First-principles data

Q: What does DFT-r2SCAN give for NaSr2Bi7 (Cmmm)?
A: The total magnetic moment per atom is 0.0 μB/atom.

Q: What does r²SCAN+rVV10 give for AgTaSe3 (Pnma)?
A: The total magnetic moment per atom is 0.0 μB/atom.

Q: What does DFT-PBE give for CrMnB (Fddd)?
A: The total magnetic moment per atom is 0.0 μB/atom.

Q: What does DFT-r2SCAN give for Ba2SnTe4 (Fd-3m)?
A: The total magnetic moment per atom is 0.0 μB/atom.

Task: estimate the DFT-PBE result for Li₁₁Ga₃ (R3m, rhombohedral).
Answer: total magnetic moment per atom 0.0 μB/atom

Q: What does DFT-r2SCAN give for Lu₂Sc₃Cu₅Ge₅ (R3m, rhombohedral)?
A: The total magnetic moment per atom is 0.0 μB/atom.

Task: estimate the DFT-r2SCAN result for KSi2O3N (P21).
Answer: total magnetic moment per atom 0.0 μB/atom

Task: estimate the DFT-r2SCAN result for Ba₃Mn₂Fe₂O₈ (P4̄, tetragonal).
Answer: total magnetic moment per atom 0.0 μB/atom

Task: estimate the DFT-HSE06 result for Ra2Sr(O2)3 (C2/m).
Answer: total magnetic moment per atom 0.0 μB/atom

Task: estimate the DFT-PBE result for Li₅AlS₄ (I4̄2m, tetragonal).
Answer: total magnetic moment per atom 0.0 μB/atom

Task: estimate the DFT-r2SCAN result for Ba₃AlSiH₅ (R3m, rhombohedral).
Answer: total magnetic moment per atom 0.0 μB/atom

Task: estimate the r²SCAN+U result for Zn₂FeO₃ (P2₁, monoclinic).
Answer: total magnetic moment per atom 0.0 μB/atom

Q: What does r²SCAN+rVV10 give for Rb₃Mo₂Br₉ (P6₃/mmc, hexagonal)?
A: The total magnetic moment per atom is 0.0 μB/atom.

Task: estimate the DFT-r2SCAN result for TaCo₂ (I4/mmm, tetragonal).
Answer: total magnetic moment per atom 0.0 μB/atom

Task: estimate the r²SCAN+rVV10 result for Rb2ZrI6 (P-3m1).
Answer: total magnetic moment per atom 0.0 μB/atom

Q: What does r²SCAN+rVV10 give for MoO2Cl2 (Fmm2)?
A: The total magnetic moment per atom is 0.0 μB/atom.

Task: estimate the DFT-PBE result for PrNi₄Ge (Cmmm, orthorhombic) (remark: 4f moments left out).
Answer: total magnetic moment per atom 0.0 μB/atom

Q: What does r²SCAN+D4 give for PO₂ (R3, rhombohedral)?
A: The total magnetic moment per atom is 0.0 μB/atom.

Q: What does DFT-r2SCAN give for Sr(BrO3)2 (Cc)?
A: The total magnetic moment per atom is 0.0 μB/atom.

Q: What does DFT-r2SCAN give for GdMg4Cu2Au2 (I4/mmm)?
A: The total magnetic moment per atom is 0.0 μB/atom.

Q: What does r²SCANh give for LiCuS (Cmme, orthorhombic)?
A: The total magnetic moment per atom is 0.0 μB/atom.

Q: What does r²SCAN+U give for cobalt tetrafluoride (CoF₄) (P2₁/c, monoclinic) (remark: the magnetic order is undecided)?
A: The total magnetic moment per atom is 0.0 μB/atom.

Task: estimate the r²SCAN+rVV10 result for UAsTe (I4/mmm) (remark: the magnetic order is undecided).
Answer: total magnetic moment per atom 0.0 μB/atom
Experiment gives it a saturation moment per atom of 0.43 μB (magnetization).

Q: What does DFT-PBE give for LiPdCrF₆ (P3̄1c, trigonal)?
A: The total magnetic moment per atom is 0.1 μB/atom.